Computed values

PBEsol run on ordered Sr₀.₂₅Ca₀.₇₅O [C2/m] (remark: without LO-TO splitting) finished: top zone-centre optical mode = 465 1/cm
r2SCAN run on (112̄0)-oriented CrCsS₂ surface [R3̄m], thickness t = 7.3 Å finished: theoretical energy band gap = 0.60 eV
vdW-DF-cx run on Mg2AsI [P3m1], Au substituting for Mg (3-fold site), under -0.75% of biaxial strain in the (0001) plane (on the ordered crystal's own axes), 1 in 18 (remark: doubtful: it includes the strain energy of another functional's geometry) finished: energy of substitution = 1.75 eV
PBE run on (112̄0)-oriented AsCdHgI surface [R3m], thickness t = 4.6 Å finished: average nearest-neighbor distance ⟨dNN⟩ = 2.602 Å, distance between the top and bottom atomic planes of the slab = 3.152 Å, closest atom–atom distance = 2.514 Å
PBE run on Pt2Si [I4/mmm], (100) surface, 3.9 Å film finished: electron work function = 5.35 eV; vs observed: Pt2Si (I4/mmm): work function 5.17 eV (photoemission in ultrahigh vacuum)
PBE+D3(BJ) run on ordered SnS₁.₇₅Se₀.₂₅ [Pm], N_S (site 7 of 7), substituted fraction x = 1/14 finished: energy of substitution = 3.02 eV
PBE run on InAlBi2 [R-3m], (11-20) surface, 6.4 Å film finished: electron work function = 4.04 eV
TASK run on Ge₂O₈SiSn [P1̄] finished: harmonic mean of the directional hole effective masses = 1.413 mₑ
SCAN run on PtS₈Sn₂Zr, nanosheet finished: electron affinity = 5.36 eV
LDA run on (100)-oriented Al₄PtZn surface [I422], thickness t = 6.1 Å (remark: doubtful) finished: D(E) averaged from about 0.2 eV below to about 0.2 eV above EF = 0.551 states/eV per atom
PBE run on GeN₄SiZn₂ [Pc] finished: atomic volume = 11.2 Å³ per atom
rev-vdW-DF2 run on Sb₂SnTe₄ [R3̄m], nanosheet, 1-layer-thick film finished: enthalpy of formation = -0.12 eV atom⁻¹
PBEsol run on (110)-oriented chalcopyrite zinc silicon phosphide surface, thickness t = 9.5 Å finished: surface energy γ = 0.96 J m⁻²
PBE run on niobium phosphide (NbP) [I4₁md], (110) face, thickness t = 14.2 Å finished: surface energy γ = 2.17 J m⁻²
vdW-DF-cx run on Ga3AlO6 [R3] (remark: doubtful: it includes the strain energy of another functional's geometry) finished: enthalpy of formation = -2.27 eV atom⁻¹
rigid-ion Morse (force field) run on (110)-oriented ordered Sn₀.₅Ge₀.₅O₂ surface [I4₁md], thickness t = 9.4 Å finished: surface energy γ = 1.96 J m⁻²